When trigonal Al3In3P2As4 [P3m1, trigonal] is calculated with MACE-MPA-0 (machine-learned potential), the bulk modulus is 68 GPa.
In the lab, PbSr2O4 (Pbam) shows an optical gap of 1.75 eV (roughly, at room temperature, by diffuse reflectance, on a powder). When monoclinic PbSr2O4 [P21/m, monoclinic] (at 4 GPa) is calculated with rev-vdW-DF2, the computed band gap Eg is 1.61 eV.
When tetragonal ordered BeS0.5Se0.5 [I-42d, tetragonal] (at 8 GPa) is calculated with hybrid DFT (HSE06), the computed band gap Eg is 3.53 eV.
When orthorhombic Sn3FeMn2 [Cmmm, orthorhombic] is calculated with DFT (r2SCAN) (remark: doubtful), the lowest optical phonon frequency at Γ (imaginary shown as negative) is 84.42 cm-1.
We ran hybrid DFT (HSE06) on rhombohedral Al5P2As2Bi [R3m, rhombohedral] (remark: doubtful) and found that its computed lowest direct bandgap is 0.705 eV.
When tetragonal GaZn2Ti [P4/mmm, tetragonal] is calculated with DFT-LDA, the computed band gap Eg is 0.00 eV.
When rhombohedral IrBaF6 [R-3m, rhombohedral] is calculated with DFT-LDA (remark: without LO-TO splitting), the highest Γ-point phonon frequency is 652 cm-1.
We ran AM05 on rhombohedral LaNa2AgI6 [R3, rhombohedral] and found that its computed lowest direct bandgap is 2.726 eV.
When Ru2AgCu3 [Amm2] (at 3 GPa) is calculated with DFT (r2SCAN) (remark: without LO-TO splitting), the highest Γ-point phonon frequency is 239 cm-1.
When cubic TlRuSr2O6 [Fm-3m, cubic] is calculated with hybrid DFT (HSE06) (remark: not the ground state), the volume is 13.7 Å3/atom.
When rhombohedral NaF3 [R-3m, rhombohedral] is calculated with PET-MAD-S 1.6 (machine-learned potential) (remark: doubtful: the cell is unstable against strain in DFT), the C11 is 28.94 GPa, the C12 is 43.77 GPa, the C13 is 19.00 GPa, the C33 is 107.1 GPa and the C44 is 16.09 GPa.
As measured, unstrained GeO2 (P42/mnm) has a static permittivity of 14.5 (single crystal, in the basal plane, infrared reflectance). We ran DFT (PBEsol) on orthorhombic GeO2 [Pna21, orthorhombic] (-0.5% uniaxial deformation along [100]) and found that its static k value is 5.5.
When tetragonal CuLa2LiO2Te2 [P-4m2, tetragonal] is calculated with DFT (PBEsol), the average electron effective mass is 0.53 m_0.
When HfSiO4 [I41/amd] is calculated with DFT (PBEsol), the computed lowest direct bandgap is 5.761 eV.
We ran DFT (r2SCAN) on trigonal Bi2Ca2Ba [P-3m1, trigonal] and found that its static k value is 13.5.
We ran DFT (PBEsol) on tetragonal CdBeSe2 [P-4m2, tetragonal] and found that its computed band gap Eg is 1.48 eV.
When monoclinic BaSbAsBi [Cm, monoclinic] is calculated with vdW-DF-cx (remark: doubtful: it includes the strain energy of another functional's geometry), the heat of formation is -0.50 eV per atom.
Experiment gives HGaO2 (Pnma) a volume of 8.19 Å³/atom (diffraction). We ran r2SCAN+rVV10 on HGaO2 [Cmc21] and found that its volume is 8.7 Å3/atom.
We ran optB88-vdW on FeCo2Pt6Ni3 [C2/m] and found that its density of states N(E) averaged over approximately EF ± 0.4 eV is 1.258 states/eV per atom, its near-EF spin polarization is -56.20 % and its maximum local spin moment is 3.135 μB.
When LaSe2Cl2 [C2/m] is calculated with r2SCAN+D3(BJ), the average nearest-neighbor distance around La (CN = 8) is 3.007 Å.
When trigonal Al3Nb3Si2C4 [P-3m1, trigonal] is calculated with DFT (PBEsol), the heat of formation is -0.18 eV per atom.
When VMo2CrO6 [R3] is calculated with DFT (r2SCAN), the volume is 9.8 Å3/atom.
When rhombohedral HgZn6S6Se [R3m, rhombohedral] is calculated with PET-OMat-S (machine-learned potential), the volume is 21.5 Å3/atom.
Experimentally, K2O (Fm-3m) has a volume of 22.22 Å³/atom (diffraction). We ran DFT-LDA on K2O [P42/mnm] and found that its volume is 23.7 Å3/atom.